Computed values

With TASK, we obtain for BHf(001) surface in Cmcm (11.2 Å thick) a theoretical band gap of 0.00 eV. In the lab, bulk BHf (phase not stated) shows a band gap of 0 eV (a metal, no gap).
Calculations on AuCMn2(11-20) surface in R-3m (4.3 Å thick) with DFT-HSE06 yield a theoretical band gap of 0.00 eV.
Calculations on MnRuScSi2 in I-4m2 with optB88-vdW yield a theoretical band gap of 0.00 eV.
Calculations on Hg4S3Se in Pm with DFT-HSE06 yield a theoretical band gap of 0.27 eV.
With DFT-r2SCAN, we obtain for CoIrScZr in F-43m a theoretical band gap of 0.00 eV.
With DFT-HSE06, we obtain for a two-dimensional (2D) nanosheet of SeSn in P21/m (number of layers: 4) (remark: doubtful: the cells may differ in a second way, such as a distortion that only some of them made, so their differences needn't come from the stated change) a theoretical band gap of 0.96 eV. In the lab, SeSn (alpha phase monolayer, staggered black-phosphorus type, Pnma) shows a band gap of 2.12 eV (monolayer, film, 4.2 K, scanning tunneling spectroscopy).
Calculations on a film, in (100) orientation, of NbNi2Pt6 (approximately 11 Å thick, indexed in the unit cell of the ordered structure) with DFT-PBEsol yield a theoretical band gap of 0.00 eV.
With DFT (LDA), we obtain for CaB2C2 in I4/mcm a theoretical band gap of 0.42 eV.